Calculated properties

compound  symmetry  system  functional  remark  calculated VBM–CBM gap [eV]  measured
vanadium selenide (V₃Se₄)  No. 12  (010) slab, 6.7 Å thin film  PBEsol+DMFT  not the ground state  0.0  -
ZrSe₂Br₂  No. 2  isolated sheet, number of layers: 2  HSE06+D3  -  2.2  -
SnS  I4/m  (100) surface, 16.6 Å film  r2SCAN+rVV10  -  1.3  bulk SnS (alpha-SnS, orthorhombic Pnma): band gap 1.05 eV
Ir-Co compound Ir₂Co  No. 12  -  HSE06  -  0.0  -
Cd₄SSe₃ (010)  No. 12  9.8 Å thin film  HSE06  -  0.0  -
hafnium molybdenum nitride (HfMoN₂)  No. 62  (010) slab, 7.5 Å thin film  r²SCAN  -  0.0  -
Ba-Sr-Pd compound BaSr₂Pd  No. 63  -  r²SCAN  -  0.0  -
RuNi2Cu  R3m  (11-20) surface, 3.8 Å film  HSE06  -  0.0  -
hexagonal HoH₃O₃  -  -  HSE03  doubtful: the cells may be in different spin or electronic states, so their differences needn't come from the stated change  5.0  -
Ba₆PN₂  No. 12  -  HSE06  -  0.0  -
Cu8Si  I4/mmm  (101) surface, 13.1 Å film  HSE06  -  0.0  -
Rh-Ga compound Rh₃Ga  -  film, in (111) orientation,, roughly 13 Å in thickness, outermost Ga sites occupied by In  HSE06  -  0.0  -
Ti3Sb  I4/mcm  (101) surface, 7.0 Å film  r2SCAN+SOC  -  0.0  bulk Ti3Sb (Pm-3n): band gap 0 eV (a metal, no gap)
YbCuSb2  P4/nmm  (101) surface, 11.7 Å film  HSE06  -  0.0  -
Zr-Pd-Cu compound ZrPd₂Cu  No. 59  (100) slab, 6.8 Å thin film  HSE06  -  0.0  -
PtAg  R-3m  (10-11) surface, 4.8 Å film  MS-PBEl  -  0.0  -
manganese nickel sulfide (MnNi₂S₆)  No. 12  isolated sheet, 1 monolayer  HISS  -  0.8  -
AuTe₂Cl (010)  No. 8  4.0 Å thin film  GGA-PBEsol  doubtful: so small a gap may close between the k-points  0.0  -
yttrium gallium selenide (Y₃GaSe₆)  No. 36  -  HSE06  -  2.4  -
Sc-Ti-Ir compound ScTiIr  No. 189  (10-10) slab, 9.4 Å thin film  HSE06  -  0.0  -
Sr-In-Bi compound SrIn₂Bi  -  film, in (100) orientation,, roughly 10 angstroms thick, using the ordered phase's crystallographic axes, outermost indium atoms replaced by aluminum  HISS+SOC  -  0.0  -
magnesium cadmium telluride (Mg₂Cd₃Te₅)  No. 119  (100) slab, 6.9 Å thin film  r²SCAN  -  2.1  Cd0.6Mg0.4Te (alloy, F-43m): band gap 2.35 eV (film, 5 K)
CaAg2Sn  Pmmn  -  HSE06  -  0.0  -
calcium magnesium nitride (Ca₆Mg₂N)  No. 225  (111) slab, 17.7 Å thin film  HSEsol  -  0.0  -